formula  symmetry  case  functional  remark  result  measured
PbAl₂ZrO₆  I4̄2m, tetragonal  -  CHGNet 0.3.0+D3(BJ) (machine-learned potential)  -  V/N 10 A^3/atom  -
Zr₃Si₅C₈  P4̄, tetragonal  +0.5% (100) biaxial strain  DFT-PBE  -  direction-averaged hole mass mh (harmonic mean) 0.727 m_e  -
ZrNiAl-type LaPdSn  -  -  PET-OMat-S (machine-learned potential)  -  E_form -0.9 eV/atom  -
Ti₃Mn₁₂Sn  Cm, monoclinic  -  DFT-PBE  -  net magnetization 0.2 μB/atom  -
Ruddlesden-Popper Sr₂ZrO₄  -  at 12 gigapascals  rVV10  -  computed minimum vertical band gap 3.373 eV  -
Cs₄V₂S₅  Cm, monoclinic  -  DFT (LDA)  doubtful  average DOS within approximately ±0.4 eV of the Fermi level 0.384 states/eV per atom; spin polarization P close to the Fermi level 85.30 %  -
TiCoAl2  P4/mmm  -  EAM (force field)  -  modulus of rigidity (Hill average) 41.92 GPa; VRH Young's modulus 111.5 GPa; elastic stiffness coefficient c11 144.3 GPa; elastic stiffness coefficient c12 102.1 GPa; elastic stiffness coefficient c13 89.02 GPa; elastic stiffness coefficient c33 139.5 GPa  -
ordered Ga₀.₇₅Al₀.₂₅P  R3m, rhombohedral  -  DFT-PBE  -  computed band gap 1.6 eV  -
orthorhombic ZnSiN₂  -  -  DFT-PBE  -  lattice constant a 5.283 Å; length of lattice vector b 6.310 Å; c-axis lattice parameter 5.072 Å; crystallographic density Dx 4.772 g cm⁻³; average nearest-neighbor distance ⟨dNN⟩ 1.828 Å; shortest N nearest-neighbour distance 1.748 Å  a = 5.246, b = 6.28, c = 5.022 Å (powder XRD, on the paper's own axes)
Ba₂BiTaS₆  Fm3̄m, cubic  -  MACE-MPA-0 (machine-learned potential)  -  V/N 28 A^3/atom  -
InGa2N3  Cm  +1.5% biaxial strain in the (001) plane  PET-OMat-S (machine-learned potential)  -  V/N 13 A^3/atom  -
CoSi  P6₃/mmc, hexagonal  initial structure: wurtzite  PW91  -  computed band gap 0.0 eV  -